With r²SCAN, we obtain for AgInTe4Zn2 in I-4 a calculated bandgap of 0.87 eV.
With DD-r2SCANH with spin-orbit coupling, we obtain for scheelite-type CaF4Zn a calculated bandgap of 11.16 eV.
With r2SCAN+rVV10, we obtain for CuLa3Pt2 in Pnma a V/N of 25.2 Å³/atom.
With r²SCAN, we obtain for AgPd9Ta2 in P4/mmm a net magnetic moment μ of 0.00 Bohr magnetons per atom.
With HSE06 with spin-orbit coupling, we obtain for Cu2CdSnSeS3 in Cm a calculated bandgap of 0.95 eV.
With r2SCAN+U ΔSCF, scaled to measurement, we obtain for YAlO3 in Pnma an est. first 4f-to-5d transition energy of Ce(III) in absorption of 4.14 eV.
With r2SCANh, we obtain for Al32C16OS7Se8 in I-4 a net magnetic moment μ of 0.00 Bohr magnetons per atom.
Calculations on the (321) face of CuAl2-type BFe2 with RPBE yield a surface formation energy of 2.57 J/m².
Calculations on BaPbF6 in R-3m with r²SCAN yield a crystal elongation from the Wulff construction of 1.34, a flatness of the minimum-surface-energy crystal shape of 1, a relative area of the most exposed facet family in the Wulff construction of 67 %, a weighted surface energy γ̄ (Wulff shape) of 0.26 J/m², a formation energy E_f of 5 nm NPs of -2.917 eV per atom and a sphericity of the Wulff shape of 0.89.
With r²SCAN, we obtain for S7Sc5 in P-1 a V/N of 20.6 Å³/atom.
Calculations on La2Rh3Bi2 in I213 with r²SCAN yield a V/N of 24.7 Å³/atom.
Calculations on As8Pr3Th5 in R-3m with r2SCAN+rVV10 yield an incompressibility of 96 GPa.
Calculations on Hf16N16PdSc7 in Fmmm (non-spin-polarized) with r²SCAN yield a V/N of 14.0 Å³/atom.
With an optimally tuned hybrid with spin-orbit coupling, we obtain for Ba2Zn(PO4)2 in P21/c a calculated bandgap of 8.14 eV.
Calculations on Bi2OY2 in C2/m with r2SCAN+rVV10 (remark: another defect is cheaper) yield a lowest E_f (antisite pair) of 3.35 eV.
Calculations on Ti3Zn3O in Fd-3m with r2SCAN+rVV10 yield a net magnetic moment μ of 0.00 Bohr magnetons per atom.
Calculations on Al5CuMo2 in P4/mmm with r²SCAN yield a lowest Drude plasma frequency in any crystal direction of 1.68 eV, a max. eigenvalue of the ωp tensor of 2.42 eV, an intraband plasma frequency for a-axis polarisation of 1.68 eV, a plasma energy along the b direction of 1.68 eV, a c-axis plasma frequency of 2.42 eV and a root-mean-square Fermi speed ⟨v_F²⟩^(1/2) of 4.69 10⁵ m/s.
With the study of a defect (r2SCAN, against HSE06's band edges), we obtain for a Cu_Zn center in P4SiSnZn2 in I-4 a ΔHf of the defect at EF = E_VBM + Eg/2 in its most favorable growth limit of 0.20 eV and an E_form (lowest-energy defect site, midgap EF, growth conditions favouring the defect) of 0.20 eV.
With r2SCAN+rVV10, we obtain for Pr4SbTe3 in I4/mmm a D_calc of 6.78 g cm⁻³, an E_compound − E_competing phases of 0 meV per atom and a density of states at the Fermi energy of 0.48 per eV per atom.
Calculations on Ba3MgNb2O9 in P-3m1 with r²SCAN yield a D_calc of 6.18 g cm⁻³, an E_compound − E_competing phases of -58 meV per atom and an energy of cohesion of 6.30 eV per atom. Measurements on Ba3MgNb2O9 (P-3m1) find a density of 6.211 g/cm³ (hexagonal perovskite, ceramic, X-ray density).
With r²SCAN, we obtain for CrLa31 in Pm-3m a largest site-resolved magnetic moment of 4.56 μ_B, a μ0M of 0.00 T, a magnitude of the spin polarization at the Fermi level of 0.00 % and an energy of the lowest non-ferromagnetic order relative to the ferromagnetic state of -474 meV per magnetic atom.
Calculations on Pd3Sb3Sr2 in Immm with r²SCAN yield an enthalpy of formation of -0.89 eV per atom.
With r2SCAN+rVV10, we obtain for a neutral Bi vacancy in Ra2BiFeS5 in Pnma a vacancy-induced Δμ_tot of 1 μ_B.
With r²SCAN, we obtain for the (114) face of Al3Pd5 in I4/mmm a surface formation energy of 1.40 J/m².
With r²SCAN, we obtain for K2HgGeTe4 in I-42m an ε_elec from r2SCAN of 7.74.
Calculations on InS2Ta in P-6m2 with GGA-PBEsol yield a net magnetic moment μ of 0.00 Bohr magnetons per atom.
Calculations on MgNaO6WY in P21 with an optimally tuned hybrid (PBE-based, with a spin-orbit correction) yield an excess of the minimum direct energy gap over Eg as predicted by the optimally tuned hybrid of 0.04 eV.
With r²SCAN, we obtain for Nb13Pt3 in Amm2 a D_calc of 10.67 g cm⁻³, an E_compound − E_competing phases of 91 meV per atom, an energy of cohesion of 6.54 eV per atom and a density of states at the Fermi energy of 0.83 per eV per atom.
With r2SCAN+U+rVV10, we obtain for Ca3CoMnO6 in C2/c a V/N of 11.4 Å³/atom. As measured, Ca3CoMnO6 (R-3c) has a volume of 11.58 Å³/atom (diffraction).
Calculations on α-Ga4GeO8 in C2/m with r²SCAN yield a V/N of 10.9 Å³/atom. In the lab, it shows a volume of 10.84 Å³/atom (diffraction).
Calculations on Co2PdSe4 in Fd-3m with r²SCAN yield an enthalpy of formation of -0.34 eV per atom.
With derived from a search for surface states (r2SCAN+rVV10), we obtain for MgSe4SiTl2 in I-42m a surface-to-bulk band gap ratio (semilocal DFT) of 100 %.